Crystal & Symmetry & System & Method & Remark & Result & lab value \\
\hline
trigonal Na₃Cl₂I & P3̄m1 & (0001)-plane biaxial strain: +2.4% & LDA & without LO-TO splitting & ω_max(Γ) 214 cm-1 & - \\
rhombohedral Tl₃AsS₃ & R3m & +6.75% [0001]/[112̄0] shear strain & WC & - & directionally averaged hole effective mass (harmonic mean) 0.347 m_0 & - \\
RuCo3 & R-3m & -1% biaxial strain in the (0001) plane & PBE & - & N(E) within ~0.2 eV of E_F 1.325 states/eV per atom; Fermi velocity averaged over the Fermi surface 3.081 10⁵ m/s; degree of spin polarisation around E_F -34.30 %; largest local magnetic moment (spin contribution) 1.676 Bohr magnetons & - \\
zincblende aluminum antimonide & - & (001)-plane biaxial strain: +1% & HSE06@PBE & - & calculated E_g 1.61 eV & unstrained AlSb (F-43m): band gap = 1.6 eV \\
rhombohedral B₆O (boron suboxide) & R3̄m & -1.6% [11̄00] uniaxial strain & PBEsol & - & calculated lowest direct band-gap energy E_dir 1.839 eV & - \\
WMoTe4 & P-6m2 & - & LDA & doubtful: it includes the strain energy of another functional's geometry & formation enthalpy -0.19 eV atom⁻¹ & - \\
Zr2CO & P4/mmm & - & PBEsol & - & N(E) within ~0.4 eV of E_F 0.365 states/eV per atom & - \\
tetragonal MnCoPt & I4mm & (100)-plane biaxial strain: +1% & PBEsol & - & N(E) within ~0.4 eV of E_F 1.184 states/eV per atom; largest local magnetic moment (spin contribution) 2.872 Bohr magnetons; energy relative to the unstrained structure -0.184 meV per atom; average in-plane stress (σ_xx + σ_yy)/2 (tensile > 0) 0.124 GPa & - \\
orthorhombic Al₄PAs₃ & Pmm2 & - & CHGNet 0.3.0 (machine-learned potential) & - & cell volume per atom 22.7 A^3/atom & - \\
orthorhombic MnFeNi₂ & Pmmm & (001)-plane biaxial strain: +2% & PBEsol & - & cell volume per atom 11.2 A^3/atom & - \\
trigonal Cu₂AlGaO₄ & P3̄1m & - & HSE06 & doubtful: it includes the strain energy of another functional's geometry & energy difference ΔE with respect to the P3̄m1 ordered configuration -4.297 meV per atom & - \\
WS2 & P63/mmc & at 3 GPa & GW (G₀W₀@LDA) & - & calculated E_g 1.08 eV & WS2 (2H, P63/mmc) at ambient pressure: band gap = 1.35 eV (single crystal, 300 K, indirect, optical absorption) \\
orthorhombic MnNbS₄ & Amm2 & under biaxial strain of +2.4% in the (100) plane, other dimensions fixed & PBE & - & largest local magnetic moment (spin contribution) 2.988 Bohr magnetons & - \\
monoclinic HfZrO₄ (HZO) & C2/m & - & HSE06@PBE & - & calculated E_g 5.44 eV & - \\
orthorhombic BeGeCTe & I2₁2₁2₁ & (010)-plane biaxial strain: +1.5% & PBEsol & - & N(E) within ~0.2 eV of E_F 0.187 states/eV per atom; energy relative to the unstrained structure 2.395 meV per atom; average in-plane stress (σ_xx + σ_yy)/2 (tensile > 0) 1.649 GPa & - \\
B20 cobalt monosilicide & - & (111)-plane biaxial strain: +2.4% & r2SCAN & - & energy relative to the unstrained structure 16.65 meV per atom; average in-plane stress (σ_xx + σ_yy)/2 (tensile > 0) 10.31 GPa & - \\
rhombohedral lanthanum aluminate & - & +0.75% [112̄0] uniaxial strain & PBEsol & doubtful & directionally averaged hole effective mass (harmonic mean) 1.534 m_0 & - \\
tetragonal GdCoAgB₂ & I4̄m2 & - & PBEsol & - & theoretical density 9.166 g/cm³; mean NN distance 2.186 Å; lattice parameter a 3.713 Å; unit cell dimension c 9.083 Å; average nearest-neighbor distance at the 16-coordinate Gd site 2.851 Å & - \\
Pt6GaAs & P4/mmm & - & PET-OMAD-S (machine-learned potential) & - & stiffness matrix element C44 55.75 GPa; isotropic Poisson ratio (VRH) 0.391; longitudinal wave velocity of the polycrystalline aggregate 3.967 km s⁻¹; isotropic aggregate V_S 1.676 km s⁻¹; θ_D from elastic constants 228.7 K & - \\
monoclinic Lu₂Sn₂O₇ (lutetium stannate) & C2/m & - & PBEsol & - & average electron effective mass 0.38 m_0 & - \\
cubic Ag₃Pt & Pm3̄m & under biaxial strain of +2.25% in the (001) plane, other dimensions fixed & MS2 & - & N(E) within ~0.2 eV of E_F 0.290 states/eV per atom; Fermi velocity averaged over the Fermi surface 8.442 10⁵ m/s & - \\
1T-SnSe2 & P-3m1 & +0.5% uniaxial strain along [11-20] & PBE+D3(BJ) & - & lattice parameter a 3.843 Å; unit cell dimension c 5.995 Å; theoretical density 5.972 g/cm³; mean NN distance 2.729 Å; shortest Se–neighbor distance in the first coordination shell 2.729 Å; distance from Se to its farthest first-shell neighbor 2.736 Å & unstrained SnSe2 (P-3m1): a = 3.81, c = 6.14 Å (single crystal); unstrained SnSe2 (trigonal, P-3m1): density = 6.01 g/cm³ \\
TcNBr & P-6m2 & - & HSE06 & - & calculated E_g 0.00 eV & - \\
cubic Gd₃Ag₂Cd₆ & Im3̄m & - & PBE+U & - & lattice parameter a 10.22 Å & - \\
tetragonal Sn₂C & I4₁/amd & - & PBEsol & - & formation enthalpy 0.92 eV atom⁻¹ & - \\
As2Se3 & - & sheet, +2.4% uniaxial strain along a shortest lattice vector & PBEsol & - & energy relative to the unstrained structure 3.601 meV per atom; σ_2D (uniaxial, tensile positive) 1.400 N/m & - \\
tetragonal Co₂ZrO₄ & P4₁ & - & PBE+U & - & largest local magnetic moment (spin contribution) 2.700 Bohr magnetons & - \\
tetragonal YGa₂AlN₄ & I4̄m2 & - & LDA & doubtful: the gap is so narrow that the bands may be crossed or inverted & calculated E_g 0.13 eV & - \\
hexagonal ScMg₂Se₃F & P6̄m2 & (0001)-plane biaxial strain: +1.5% & WC & - & energy relative to the unstrained structure 4.413 meV per atom; average in-plane stress (σ_xx + σ_yy)/2 (tensile > 0) 2.483 GPa & - \\
orthorhombic Mn₃AuZn₂ & Cmmm & - & PBE & doubtful: it includes the strain energy of another functional's geometry & formation enthalpy 0.05 eV atom⁻¹ & - \\
Ti3C2Al & P63/mmc & - & PET-OMAD-S (machine-learned potential) & - & cell volume per atom 12.4 A^3/atom & - \\
trigonal YGaN₂ & P3m1 & - & PBE & - & Hill-averaged shear modulus G_H 38.23 GPa; E_VRH 103.6 GPa; stiffness matrix element C11 176.2 GPa; stiffness matrix element C12 83.95 GPa; stiffness matrix element C13 95.00 GPa & - \\